| Formula | Symmetry | Case | Method | Remark | Result | experiment |
|---|---|---|---|---|---|---|
| MgHgBeS3 | Imm2 | -1.5% biaxial strain in the (001) plane | GGA-PBEsol | - | lowest Γ-point phonon frequency excluding acoustic modes (imaginary reported as negative) 33.88 cm^-1 | - |
| trigonal Be3Zn3Se5Te | P3m1, No. 156 | - | GGA-PBEsol | - | formation energy from the elements -0.61 eV per atom | - |
| orthorhombic Pb4O2F2IBr | Cmm2, No. 35 | - | GGA-PBEsol | - | harmonic mean of the directional hole effective masses 1.278 m₀; Voigt–Reuss–Hill shear modulus 17.06 GPa; Young's modulus (Voigt–Reuss–Hill average) 44.25 GPa; highest Γ-point phonon frequency of the simulation cell 427.8 cm^-1; excess enthalpy over a mechanical mixture of Cmme Pb2OFI and Cmme Pb2OFBr 4.018 meV/atom; Poisson's ratio (Voigt–Reuss–Hill average) 0.297 | - |
| monoclinic Li2HgSiS2Se2 | C2, No. 5 | - | GGA-PBEsol | - | aggregate shear-wave velocity VS 1.922 km/s; Debye temperature ΘD from the average sound velocity 229.6 K | - |
| rhombohedral In4Ga3P3As4 | R3m, No. 160 | uniaxially strained by -3% along [0001] | GGA-PBEsol | - | ΔE vs. the undeformed cell 7.808 meV/atom; uniaxial stress σ (positive in tension) -3.356 GPa | - |
| tetragonal Mg3BN3 | P4/mmm, No. 123 | under biaxial strain of +1.5% in the (001) plane | PET-OMat-S (machine-learned potential) | - | lowest Γ-point phonon frequency excluding acoustic modes (imaginary reported as negative) 148.9 cm^-1 | - |
| rhombohedral CuSnAsSb | R3m, No. 160 | - | TM | - | formation energy from the elements 0.16 eV per atom | - |
| Ca2Nb2O7 | C2/m | - | r²SCAN | - | bulk elastic modulus 93 GPa | - |
| tetragonal HfNbCu | P4/nmm, No. 129 | - | GGA-PBEsol | - | atomic volume 16.7 Å³/atom | - |
| tetragonal HfPdCoSi2 | I-4m2, No. 119 | - | WC | - | near-Fermi-level density of states (DOS, window half-width ≈ 0.2 eV) 0.609 states/eV per atom | - |
| double perovskite Ca3WO6 | - | under biaxial strain of -1.2% in the (100) plane | r²SCAN+D3(BJ)-ATM | - | atomic volume 12.6 Å³/atom | unstrained Ca3WO6 (P21/c): volume 12.91 Å³/atom (diffraction) |
| trigonal Cd3PbS3Te | P3m1, No. 156 | - | optB88-vdW | without LO-TO splitting | highest optical phonon frequency at Γ 274 cm^-1 | - |
| hexagonal SrCdOSe | P6_3mc, No. 186 | - | GGA-PBEsol | - | electron effective mass 0.18 m₀ | - |
| tetragonal Cu2CdSiSe4 | I-42m, No. 121 | - | optB88-vdW | - | computed smallest direct gap 0.204 eV | - |
| MgSiO3 | R32 | - | r²SCAN | - | computed band-gap energy 6.09 eV | MgSiO3 (enstatite, Pbca): band gap 8.8 eV (300 K, normal-incidence specular reflectance) |
| δ′-Ti2N | - | - | SevenNet-0 (machine-learned potential) | - | formation energy from the elements -1.37 eV per atom | Ti2N (P42/mnm): formation enthalpy -397.4 kJ/mol (handbook value quoted as experimental) |